| compound | space group | system | functional | result | lab value |
|---|---|---|---|---|---|
| Ba$_{3}$Ge$_{6}$O$_{9}$N$_{4}$ | No. 143 | - | r2SCAN | formation energy from the elements -1.76 eV per atom | - |
| orthorhombic perovskite lanthanum scandate | - | - | r2SCAN | r2SCAN λ$_{ep}$ at 0.05 e⁻/atom doping 0.365; logarithmic average phonon frequency ω$_{log}$ at a doping of 0.05 electrons per atom in r2SCAN 23.3 meV; superconducting critical temperature T$_{c}$ at an electron doping of 0.05 per atom (anisotropic theory, r2SCAN) 0.6 K; r2SCAN-calculated critical temperature for superconductivity at an electron doping level of 0.05 per atom 0.5 K | - |
| Zr$_{10}$C$_{9}$ | No. 15 | - | r2SCAN | formation energy from the elements -0.99 eV per atom | - |
| PbBiO2Cl | Cmcm | - | r2SCAN | volume per atom 19.7 A^3/atom | volume = 19.49 Å³/atom (diffraction) |
| VW2MnB4 | Pmm2 | - | r2SCAN | density 11.15 g/cm3; decomposition energy (negative if stable) 18 meV atom⁻¹; cohesive energy 6.63 eV per atom; D(E$_{F}$) 0.33 per eV per atom | - |
| V$_{3}$Cr$_{3}$Si$_{2}$ | No. 155 | - | r2SCAN, with independent particles | thin-film extinction coefficient (k) at λ = 193 nm 2.20; index of refraction of the film at 193 nm 1.58 | - |
| ZrSn$_{2}$O$_{6}$ | No. 162 | - | r2SCAN | r2SCAN phonon thermal conductivity in the a direction at 300 K from Boltzmann transport theory 17.68 W/(m·K); κ$_{lat}$,b (300 K, BTE, r2SCAN) 17.68 W/(m·K); c-axis lattice thermal conductivity at 300 K from the Boltzmann transport equation with r2SCAN 15.59 W/(m·K); Λ at κ$_{cum}$/κ$_{L}$ = 0.5 (r2SCAN phonon BTE, 300 K) 76.2 nm; r2SCAN-BTE orientationally averaged lattice thermal conductivity at 300 K in the isotopically pure limit 17.45 W/(m·K); 4ph scattering rate Γ$_{4ph}$ normalised by the total rate for heat-carrying modes at 300 K (BTE with r2SCAN force constants) 2.4 % | - |
| ZrAu$_{3}$ | No. 59 | - | r2SCAN | transport spin polarization (negative if minority spins dominate) 0.00 %; minimum plasma frequency over all directions 3.61 eV; free-carrier plasma frequency along the direction where it is highest 5.27 eV; resistivity scaling figure of merit ρ$_{0}$ × λ 14.2 10⁻¹⁶ Ω m²; resistivity–mean free path product along the most favorable axis 9.6 10⁻¹⁶ Ω m²; (ρλ)_max (worst axis) 20.3 10⁻¹⁶ Ω m² | - |
| Li$_{3}$CdIn | No. 160 | - | PBEsol | volume per atom 18.1 A^3/atom | - |
| SrMnCl4 | P2/c | - | r2SCAN+U+rVV10 | max. atomic moment 4.45 μ_B; μ_0M_s 0.00 T; energetic preference for ferromagnetism over the lowest-lying alternative ordering -2 meV per magnetic atom | - |
| Ag6MoCl12 | R-3 | - | r2SCAN, with independent particles | thin-film extinction coefficient (k) at λ = 248 nm 0.45; index of refraction of the film at 248 nm 2.08 | - |
| RbSb | No. 19 | - | strained cells' levels (r2SCAN, without spin-orbit coupling) | valence-band deformation potential 0.9 eV | - |
| Bi4Al7CrO18 | P2 | - | r2SCAN | density 6.25 g/cm3; decomposition energy (negative if stable) 0 meV atom⁻¹; cohesive energy 5.55 eV per atom | - |
| Zn2VN3 | Cmc21 | - | r2SCAN | largest principal value of the r2SCAN BTE lattice thermal conductivity tensor at 300 K 28.62 W/(m·K); relative increase in r²SCAN κ$_{lat}$ at T = 300 K on removing phonon-isotope scattering 3.6 % | - |
| InTa$_{7}$O$_{19}$ | No. 188 | - | r2SCAN+rVV10 | density 8.49 g/cm3; decomposition energy (negative if stable) 35 meV atom⁻¹; cohesive energy 7.26 eV per atom | - |
| BaNd$_{2}$ZnS$_{5}$ | No. 140 | temperature: 300, mass of: Ba, mass: 40.0 | Boltzmann equation in r2SCAN, with Ba's mass set to 40 | relative coherence contribution to the lattice thermal conductivity at 300 K (BTE, r2SCAN, one element's mass changed) 17.00 %; four-phonon scattering fraction for heat-carrying modes at 300 K from the Boltzmann transport equation with r2SCAN and an altered atomic mass for one element 9.0 %; mean free path Λ$_{50}$ at which the normalized cumulative κ$_{lat}$ reaches 0.5 (r²SCAN BTE, one element's mass modified, T = 300 K) 19.8 nm; κ$_{L}$ along a at 300 K (BTE, r2SCAN, one element's mass modified) 1.60 W/(m·K); r2SCAN lattice thermal conductivity κ$_{lat}$ in the b direction at 300 K from the Boltzmann transport equation with one element's mass altered 1.60 W/(m·K); r²SCAN Boltzmann transport lattice thermal conductivity κ$_{lat}$ along c at 300 K with an artificial mass for one element 1.60 W/(m·K) | - |
| La2Pd4Si3P | P4mm | - | r2SCAN | incompressibility 129 GPa | - |
| Hf$_{5}$TaC$_{6}$ | No. 12 | - | r2SCAN | formation energy from the elements -1.05 eV per atom | - |
| rock salt neodymium monoselenide | No. 225 | - | r2SCAN+rVV10 | formation energy from the elements -2.13 eV per atom | formation enthalpy = -409.9 kJ/mol (single crystal, 298.15 K, derived from atomisation enthalpy, Knudsen effusion mass spectrometry) |
| La2Sn2O7 | P-1 | (010) surface | r2SCAN | VBM depth below vacuum 5.63 eV | - |
| α-arsenic telluride | No. 12 | temperature: 600, bands: hse06, doping: 19 | r2SCAN's bands fitted to HSE06's (with spin-orbit coupling) | HSE06+SOC band gap of the bands used (negative for band overlap) 0.58 eV | - |
| Sn4As3 | R-3m | - | PBEsol | incompressibility 56 GPa | - |
| LiCaPb | No. 187 | - | r2SCAN | TD-DFT optical penetration depth δ$_{p}$ at λ = 30.4 nm 22.1 nm; TD-DFT optical penetration depth δ$_{p}$ at λ = 58.4 nm 83.2 nm; reflectivity at 30.4 nm (TDDFT) 0.41 %; reflectivity at 58.4 nm (TDDFT) 0.10 % | - |
| CaB2C2 | I4/mcm | - | r2SCAN | formation energy from the elements -0.43 eV per atom | - |
| KPd5As3 | Cmcm | - | r2SCAN | net magnetic moment μ 0.00 μ_B/atom | - |
| Cu2GeSe4 | I-42m | - | r2SCAN+rVV10 | density 5.57 g/cm3; decomposition energy (negative if stable) 63 meV atom⁻¹; cohesive energy 3.51 eV per atom; D(E$_{F}$) 0.81 per eV per atom | - |
| AsTe | No. 225 | - | r2SCAN | G 23 GPa; tensile modulus 62 GPa | - |
| CuCd2AlTe4 | I-4 | - | r2SCAN+rVV10 | incompressibility 50 GPa | - |
| Ba$_{2}$Zr$_{7}$O$_{16}$ | No. 148 | - | HSE06, of the electrons alone, at long wavelengths | optical birefringence 0.058; RI 2.072 | - |
| LiSc$_{5}$Cd$_{6}$ | No. 71 | - | isotropic Eliashberg theory in r2SCAN | isotropic Eliashberg T$_{c}$ 0.0 K | - |
| TiW$_{3}$(1 1 0) surface | No. 225 | - | r2SCAN | work function 4.79 eV | - |
| Ti$_{3}$ZnO | No. 63 | - | r2SCAN | density 5.58 g/cm3; decomposition energy (negative if stable) 0 meV atom⁻¹; cohesive energy 4.98 eV per atom; D(E$_{F}$) 0.62 per eV per atom | - |